Computed values

Calculations on Si5Ge3Sn2 (Cm) (-0.75% uniaxial strain along [001]) with SevenNet-0 (machine-learned potential) yield a volume of 23.9 A^3/atom. With PBEsol, we obtain for Ba5Al6 (P-6m2) a volume of 30.9 A^3/atom. Calculations on Co2Ag (I4/mmm) with r²SCAN (remark: doubtful: it relaxed to a cell whose proportions differ from the given one's by over 8%) yield a volume of 13.2 A^3/atom. With SevenNet-0 (machine-learned potential), we obtain for AlNbF8 (Amm2) a volume of 15.6 A^3/atom. With MS-B86bl, we obtain for Hf2TaVCr8 (P-4m2) a volume of 13.6 A^3/atom. With EAM (force field), we obtain for Pt3AgAu (P1) a volume of 15.5 A^3/atom. With r²SCAN, we obtain for wolframite-type ScTaO4 (P2/c) (under uniaxial strain of +2.4% in the [010] direction) a volume of 11.8 A^3/atom. Calculations on La2NiIn4Ge2 (I4/mmm) with MACE-MPA-0 (machine-learned potential) yield a volume of 24.5 A^3/atom. With r²SCAN, we obtain for Zr2MnIr2CoAl2 (P-4m2) (remark: doubtful) a volume of 15.8 A^3/atom. Calculations on Ge5Si5C4 (R3m) with r²SCAN yield a volume of 15.3 A^3/atom. Calculations on V3CP (Cmcm) ((001) plane strained biaxially by +0.5%) with r²SCAN yield a volume of 11.3 A^3/atom. With PBEsol, we obtain for L11 PtCu (R-3m) (-0.8% biaxial strain in the (10-10) plane) a volume of 13.3 A^3/atom. With r²SCAN, we obtain for antiperovskite Sr3SnO (Pm-3m) a volume of 27.4 A^3/atom. Calculations on CsRbPdSe2 (C2/m) (C2/m atomic arrangement with 36% mixed pairs) with PBEsol yield a volume of 29.9 A^3/atom. With HSEsol, we obtain for BaZn2Si (R3m) a volume of 23.5 A^3/atom. Calculations on rock-salt ScP (Fm-3m) with r²SCAN yield a volume of 18.9 A^3/atom. In the lab, ScP (Fm-3m) shows a volume of 18.74 Å³/atom (diffraction). With PBEsol+D3(BJ), we obtain for stannite-type Cu2HgSnS4 ((001) plane strained biaxially by -1%) a volume of 20.5 A^3/atom. With r²SCAN, we obtain for CoIrAl (F-43m) (spins parallel) a volume of 16.0 A^3/atom. With PBEsol, we obtain for ZrCo6Ge4Si2 (P-6m2) ((0001) plane strained biaxially by +1%) a volume of 12.6 A^3/atom. Calculations on NbRe2S3Se3 (P3m1) with r²SCAN+D3(BJ) yield a volume of 19.6 A^3/atom. Calculations on In4AuSb5 (R-3m) with HSE06 yield a volume of 27.1 A^3/atom. Calculations on Ba5Ga5Sn (P-6m2) (+2.4% biaxial strain in the (0001) plane) with PBEsol yield a volume of 30.7 A^3/atom. Calculations on L12 TiPd3 (Pm-3m) with HISS yield a volume of 14.6 A^3/atom. Experiment gives it a volume of 13.94 Å³/atom (diffraction). Calculations on WMoRuCu (Pmm2) (at p = 5 GPa) with r²SCAN yield a volume of 14.0 A^3/atom. Calculations on Ru4Ni2Pd3 (Immm) with PBEsol yield a volume of 13.1 A^3/atom. Calculations on PbCl2F (I4/mmm) with r²SCAN yield a volume of 32.4 A^3/atom. Calculations on EuCu2Ga2 (P4/nmm) with r²SCAN yield a volume of 17.9 A^3/atom. Calculations on Cr6IrRh (Pm-3) ((001) plane strained biaxially by -1%) with PET-OMat-S (machine-learned potential) yield a volume of 12.3 A^3/atom. With r²SCAN, we obtain for V6NiP (Pm-3) a volume of 12.4 A^3/atom. With PBEsol, we obtain for Ir3Cu2 (R-3m) a volume of 13.2 A^3/atom. With SevenNet-0 (machine-learned potential), we obtain for CrMoN2 (P4/mmm) a volume of 9.8 A^3/atom. Calculations on Cd5ZnS5Te (P3m1) with Stillinger-Weber (force field) yield a volume of 25.2 A^3/atom.